First-principles data

Calculations on the (110) surface of Rb2AgRhCl6 in No. 225 (slab thickness = 7.0 Å) with MS-B86bl yield a calculated smallest direct gap of 1.225 eV. Calculations on the (001) surface of tin sesquiselenide in No. 62 (slab thickness = 7.1 Å) with PBEsol yield a calculated smallest direct gap of 0.613 eV. With PBEsol, we obtain for the (11-20) surface of Cs2K2HgSb2 in No. 166 (slab thickness = 12.2 Å) a calculated smallest direct gap of 0.744 eV. Calculations on CuIrS2 in C2/m with optB86b-vdW yield a calculated smallest direct gap of 0.665 eV. Measurements on bulk CuP2BiSe6 (P-31c) find a band gap of 1.2 eV (powder, 295 K, diffuse reflectance). With rev-vdW-DF2, we obtain for a 2D sheet of CuP2BiSe6 in No. 148 (N = 2 layers) a calculated smallest direct gap of 1.148 eV. Calculations on the (11-20) surface of ScCuOS in No. 166 (slab thickness = 7.2 Å) with HSE06 yield a calculated smallest direct gap of 2.265 eV. With HSE06, we obtain for the (001) surface of CuBiO3 in No. 14 (slab thickness = 16.7 Å) a calculated smallest direct gap of 2.069 eV. Calculations on Zn3STe2 in Imm2 with r2SCAN+SOC yield a calculated smallest direct gap of 1.377 eV. Calculations on the (010) surface of MgInBr3 in Pnma (5.9 Å film) with r2SCAN yield a calculated smallest direct gap of 3.747 eV. With r2SCAN+D3(BJ), we obtain for a sheet of CoAsO4 in C2/m (4 layers) a calculated smallest direct gap of 2.036 eV. With r2SCAN+D3(BJ), we obtain for W2Mo3S2Se8 in No. 8 a calculated smallest direct gap of 1.554 eV. With HISS, we obtain for a 2D sheet of YSI in No. 59 (N = 2 layers) a calculated smallest direct gap of 4.153 eV and a hole mass (harmonic mean over directions) of 0.439 m_e. With HSE06, we obtain for Ba2Cu2O3 in No. 12 a calculated smallest direct gap of 3.710 eV. Calculations on the (010) surface of Hg3ZnS4 in No. 8 (slab thickness = 8.1 Å) with HSE06 yield a calculated smallest direct gap of 1.872 eV. Calculations on the (111) surface of potassium polonide in No. 225 (slab thickness = 9.6 Å) with r2SCAN+D4 yield a calculated smallest direct gap of 2.185 eV. Calculations on the (110) surface of BaSrAgBi in No. 216 (slab thickness = 5.7 Å) with HSE06 (remark: doubtful) yield a calculated smallest direct gap of 0.791 eV. With HSE06, we obtain for the (100) surface of In5PAs2Sb2 in I-4m2 (6.6 Å film) a calculated smallest direct gap of 1.140 eV. Calculations on the (11-20) surface of CdHg3Te4 in No. 160 (slab thickness = 11.5 Å) with PBEsol yield a calculated smallest direct gap of 0.554 eV. Calculations on Sc2InAlN4 in No. 99 with HISS yield a calculated smallest direct gap of 2.072 eV. Calculations on the (001) surface of K2Pd3Te4 in No. 69 (slab thickness = 6.7 Å) with HSE06 yield a calculated smallest direct gap of 1.529 eV. With r2SCAN+rVV10, we obtain for the (001) surface of Pb4CdS5 in No. 87 (slab thickness = 11.7 Å) a calculated smallest direct gap of 1.876 eV. Calculations on SiGe in Pmma with HSE06 yield a calculated smallest direct gap of 1.023 eV. With HSE03, we obtain for the (010) surface of Ba2GeO2Te2 in No. 11 (slab thickness = 12.8 Å) a calculated smallest direct gap of 1.957 eV. With HISS, we obtain for the (010) surface of CdHg2S3 in No. 44 (slab thickness = 12.4 Å) a calculated smallest direct gap of 1.948 eV. With HSE06, we obtain for the (100) surface of K4OBr2 in I4/mmm (7.7 Å film) a calculated smallest direct gap of 1.905 eV. Experimentally, bulk MgTiO3 (geikielite, R-3) has a band gap of 3.7 eV. With HSE06, we obtain for the (100) surface of magnesium titanate in No. 2 (slab thickness = 5.0 Å) a calculated smallest direct gap of 5.206 eV. Calculations on the (100) surface of Cd5Se2Te3 in No. 44 (slab thickness = 9.0 Å) with HISS yield a calculated smallest direct gap of 2.483 eV. With HSE06, we obtain for a thin film exposing the (100) face of RbMgAgTe2 (~9 Å thick, outermost Te replaced by Se) a calculated smallest direct gap of 2.027 eV. Calculations on the (001) surface of WSi2O6 in C2/c (4.8 Å film) with r2SCAN (remark: doubtful: the gap is so narrow that the bands may be crossed or inverted) yield a calculated smallest direct gap of 0.380 eV. With r2SCAN, we obtain for the (101) surface of Li6S2Se in I4/mmm (4.0 Å film) a calculated smallest direct gap of 3.709 eV. Calculations on LiTlCl4 in C2/m with HSE06+D3 yield a calculated smallest direct gap of 3.544 eV. With HSE06, we obtain for NaCa3Bi2H in No. 71 a calculated smallest direct gap of 1.893 eV.